Calculated properties

stannite copper zinc tin sulfide
functional: PBE
formation energy: -0.46 eV per atom
experiment: Cu2ZnSnS4 (I-4): formation enthalpy = -467.6 kJ/mol

NbRh [P4/mmm]
functional: r2SCAN
volume: 15.7 Å³ per atom
experiment: volume = 15.38 Å³/atom (diffraction)

AgNiAsCl [R3m], under biaxial strain of +1.5% in the (0001) plane
functional: PBEsol
strain normal to the (0001) plane: -1.096 %

Co2NiCu [R3m]
functional: PBEsol
formation energy: 0.03 eV per atom

Ag₃Zn [Pm3̄m], keeping the Hg₃Zn lattice
functional: PBEsol
density of states within about 0.2 eV of the Fermi level: 0.346 states/eV per atom

Ru₂Pd₅Ge₂Si₂ [P3m1]
functional: PBEsol
density of states within about 0.4 eV of the Fermi level: 0.495 states/eV per atom

V₆SnSb [Pm3̄]
functional: PBE
bulk modulus: 169 GPa

tellurium (Te) [Pm3̄m], strained +3% in shear between [110] and [001]
functional: PBEsol
remark: doubtful: the differences between the cells may be largely numerical noise or rounding
density of states within about 0.2 eV of the Fermi level: 0.577 states/eV per atom